{"formula": "S1 Se2 Te2 Zn5", "sg": "R3m", "xc": "DFT (PBE)", "volume [Å³ per atom]": 25.2}
{"formula": "Au1 Pd1", "sg": "R3̄m", "case": "+2.4% biaxial strain in the (10-10) plane", "xc": "EAM (force field)", "volume [Å³ per atom]": 16.1}
{"formula": "Ta₃AlC₂ MAX phase", "case": "+2.4% biaxial strain in the (10-10) plane", "xc": "DFT (PBE)", "volume [Å³ per atom]": 13.8, "experiment": "unstrained Ta3AlC2 (P63/mmc): volume = 13.32 Å³/atom (293 K, diffraction)"}
{"formula": "Ba2 O6 Sn1 Ti1", "sg": "P4/mmm", "case": "-1.5% biaxial strain in the (001) plane", "xc": "DFT (PBEsol)", "volume [Å³ per atom]": 13.1}
{"formula": "O6 Pb1 Sr1 Ti2", "sg": "P4/mmm", "xc": "DFT (PBE)", "volume [Å³ per atom]": 12.4}
{"formula": "Bi2 Sb4 Se2 Te7", "sg": "Cm", "xc": "PET-MAD-S 1.6+D3(BJ) (machine-learned potential)", "volume [Å³ per atom]": 32.2}
{"formula": "rock-salt indium(III) nitride", "sg": "Fm3̄m", "xc": "optB88-vdW", "volume [Å³ per atom]": 13.3, "experiment": "InN (P63mc): volume = 15.39 Å³/atom (diffraction)"}
{"formula": "Ba2 Li1 Mn3 O6", "sg": "Fmmm", "xc": "PBE+U", "volume [Å³ per atom]": 14.7}
{"formula": "Ag1 Se1 Te2", "sg": "I4/mmm", "case": "-1.5% uniaxial strain along [001]", "xc": "r2SCAN meta-GGA", "volume [Å³ per atom]": 25.7}
{"formula": "iridium(IV) selenide (IrSe₂)", "sg": "P3̄m1", "case": "-1.2% biaxial strain in the (0001) plane", "xc": "DFT-LDA", "volume [Å³ per atom]": 18.6, "experiment": "unstrained IrSe2 (Pnma): volume = 19.35 Å³/atom (diffraction)"}
{"formula": "Al1 Ga1 In1 P3", "sg": "P3m1", "case": "+2% biaxial strain in the (10-10) plane", "xc": "PET-OMat-S (machine-learned potential)", "volume [Å³ per atom]": 23.3}
{"formula": "WMoS4", "sg": "P-6m2", "case": "+2.25% biaxial strain in the (0001) plane", "xc": "PET-OMat-S+D3(BJ) (machine-learned potential)", "volume [Å³ per atom]": 18.2}
{"formula": "ZrGeSi4N8", "sg": "Pm", "case": "+2% uniaxial strain along [001]", "xc": "DFT (PBE)", "volume [Å³ per atom]": 12.1}
{"formula": "β-cuprous chloride", "case": "+1% biaxial strain in the (0001) plane", "xc": "PET-OMat-S (machine-learned potential)", "volume [Å³ per atom]": 19.9, "experiment": "unstrained CuCl (P63mc): volume = 21.25 Å³/atom (diffraction)"}
{"formula": "B1 lead sulphide", "xc": "PET-MAD-S 1.6 (machine-learned potential)", "volume [Å³ per atom]": 26.8, "experiment": "volume = 26.15 Å³/atom (diffraction)"}
{"formula": "Ag1 Bi1 O2", "sg": "P4mm", "case": "at 1.5 GPa", "xc": "DFT (PBEsol)", "volume [Å³ per atom]": 14.5}
{"formula": "Mg3 Pb1 S2 Se2", "sg": "Cmmm", "xc": "PET-OMat-S (machine-learned potential)", "volume [Å³ per atom]": 21.9}
{"formula": "PtNi7Si8", "sg": "Cm", "case": "at 5 GPa", "xc": "DFT (PBE)", "volume [Å³ per atom]": 12.3}
{"formula": "beta-caesium chloride", "xc": "SevenNet-l3i5 (machine-learned potential)", "volume [Å³ per atom]": 44.9, "experiment": "volume = 43.24 Å³/atom (diffraction)"}
{"formula": "Cu1 Ta1", "sg": "R3̄m", "xc": "DFT (PBE)", "volume [Å³ per atom]": 15.7}
{"formula": "alpha-NaFeO2-type sodium indate", "sg": "R3̄m", "xc": "DFT (PBE)", "volume [Å³ per atom]": 13.0}
{"formula": "In4 S5 Se1", "sg": "C2", "xc": "SevenNet-0+D3(BJ) (machine-learned potential)", "volume [Å³ per atom]": 22.7}
{"formula": "B3 N4 Sb1", "sg": "Pmm2", "xc": "PBE+D3(BJ)", "volume [Å³ per atom]": 12.8}
{"formula": "Br2 Cs1 F1 Pb1", "sg": "P4/mmm", "xc": "DFT-LDA", "volume [Å³ per atom]": 32.2}